Simulation summary

At the revPBE level, MgCu2-type YFe2 shows an a of 7.352 angstrom. In the lab, it shows a = 7.357 Å (Laves phase, X-ray powder diffraction). At the DFT (LDA) level, BaDy2CuO5 (space group Pnma) shows an a of 11.951 angstrom, a unit-cell parameter b of 5.561 angstrom and a unit cell dimension c of 7.003 angstrom. Measurements on it find a = 12.206, b = 5.673, c = 7.136 Å (diffraction, on the paper's own axes). At the r2SCAN+D3 level, rutile manganous fluoride (space group P42/mnm, tetragonal) (remark: D3 may have made this false) shows an a of 4.851 angstrom and a unit cell dimension c of 3.287 angstrom. As measured, it has a = 4.873, c = 3.31 Å (tetragonal, distorted rutile). At the DFT-PBEsol level, monazite-type cerous phosphate shows an a of 6.428 angstrom, a unit-cell parameter b of 7.003 angstrom, a unit cell dimension c of 8.167 angstrom and an angle β between lattice vectors a and c of 126.14 °. Experiment gives it b = 7.025 Å (powder X-ray diffraction, on the paper's own axes). According to r2SCAN+D4, AuI (space group P42/ncm) has an a of 4.313 angstrom and a unit cell dimension c of 14.127 angstrom. As measured, it has a = 4.35, c = 13.73 Å (diffraction). According to B3LYP, rhombohedral pentasilver orthoperiodate (Ag5IO6) (space group R-3c, rhombohedral) has an a of 6.076 angstrom and a unit cell dimension c of 32.899 angstrom. Experiment gives Ag5IO6 (R-3c) a = 5.937, c = 32.147 Å (diffraction). At the LAK level, B2 HfRu (space group Pm-3m) shows an a of 3.272 angstrom. When it is measured, a = 3.233 Å (diffraction). At the MS2 level, β-sodium disulphide shows an a of 4.439 angstrom and a unit cell dimension c of 10.199 angstrom. When Na2S2 (P63/mmc) is measured, a = 4.494, c = 10.228 Å (β, Li2O2 type, X-ray diffraction).